Simulation summary

ordered Si2.25Ge0.75N4 in #1, (100) plane strained biaxially by -1% / WC / theoretical smallest direct gap 4.042 eV
tantalum chromium vanadium nitride (Ta2CrV2N5) in #156, +0.5% axial strain in the [0001] direction / CHGNet 0.3.0 (machine-learned potential) / energy relative to the unstrained cell 0.263 meV/atom / uniaxial stress, positive in tension 1.725 GPa
Cs3CeF6 in Fm-3m / HSEsol / theoretical band gap 2.82 eV
sodium cadmium chromium fluoride (Na2CdCrF7) in #46 / PBE+U / volume 15.0 Å³/atom
Y3TaO7 in Cmcm / SevenNet-0 (machine-learned potential) / energy of formation -3.43 eV/atom
cubic Laves phase HfNi2 / RPBE / density of states within about 0.2 eV of the Fermi level 0.622 states/eV per atom
Ti3VO6 in Pm, -2% uniaxial strain along [010] / PBEsol / lattice constant a 4.883 Å / lattice constant b 2.845 Å / lattice constant c 7.685 Å / density 4.670 g/cm³ / mean distance to the nearest neighbour 1.973 Å / shortest distance from O to its first shell of neighbours 1.915 Å
platinum palladium nickel silicide (PtPd2NiSi4) in #6 / MACE-MPA-0 (machine-learned potential) / bulk modulus 155 GPa
ordered Sc0.25Al0.75N in #6 / PBE / hole mass (harmonic mean over directions) 3.211 m_e
L12 TiCo3 in #221 / PBEsol / density of states within about 0.2 eV of the Fermi level 1.323 states/eV per atom / mean Fermi velocity 2.384 10⁵ m/s / shear modulus (Hill average) 120.3 GPa / Young's modulus (Hill average) 309.4 GPa / elastic constant C11 336.0 GPa / elastic constant C12 193.7 GPa
cadmium manganese selenide (CdMnSe2) in #6 / r2SCAN / mean distance from the Se site to its 4 nearest neighbours 2.600 Å
hexagonal diamond silicon in #194, +2.4% axial strain in the [1-100] direction / PBE / volume 20.8 Å³/atom; vs lab value: unstrained Si (Fd-3m): volume = 20.02 Å³/atom (300 K, diffraction)
cadmium zinc sulfide (Cd2ZnS3) in #119, +3% axial strain in the [100] direction / r2SCAN / hole mass (harmonic mean over directions) 0.396 m_e / energy relative to the unstrained cell 3.706 meV/atom / uniaxial stress, positive in tension 1.746 GPa
gallium indium oxide (GaInO3) in #161, (0001) plane strained biaxially by +1.5% / CHGNet 0.3.0+D3(BJ) (machine-learned potential) / energy relative to the unstrained cell 4.944 meV/atom / mean in-plane stress, positive in tension 4.599 GPa
aluminum bismuth oxide (AlBiO3) in #148 / PBEsol+D3 (remark: doubtful: it relaxed to a cell whose proportions differ from the given one's by over 8%) / volume 13.1 Å³/atom
PbGePAs in #160 / rev-vdW-DF2 (remark: doubtful: the gap is so narrow that the bands may be inverted) / hole mass (harmonic mean over directions) 0.394 m_e
TeSe3 in #123 / LDA (remark: without LO-TO splitting) / top optical phonon 173 cm-1
gold lead phosphide (Au2PbP2) in #63 / PBEsol / density of states within about 0.2 eV of the Fermi level 0.320 states/eV per atom
scandium ruthenium bismuth oxide (Sc2RuBiO6) in #146, +1.5% (0001) biaxial strain, out-of-plane dimension fixed / PBEsol (remark: doubtful: the smearing may have much effect on the result) / net moment 0.10 μB/atom
magnesium zinc mercury selenide (MgZn2HgSe4) in #25, (001) plane strained biaxially by +0.5% / MACE-MPA-0 (machine-learned potential) / lowest optical phonon at the zone centre (negative if imaginary) 30.38 cm⁻¹
vanadium molybdenum oxide (V2MoO8), free-standing 2D crystal, ε_xx = +1%, other strain components zero, x ∥ shortest lattice vector / PBEsol / mean electron mass 0.88 m_e
lithium magnesium indium oxide (LiMg6InO8) in #123, (110) plane strained biaxially by -0.75% / PBE (remark: doubtful) / hole mass (harmonic mean over directions) 1.473 m_e
MoSeTe in #187 / r2SCAN+rVV10 / lowest optical phonon at the zone centre (negative if imaginary) 24.51 cm⁻¹
CuPt-type In0.5Ga0.5P / LDA / hole mass (harmonic mean over directions) 0.160 m_e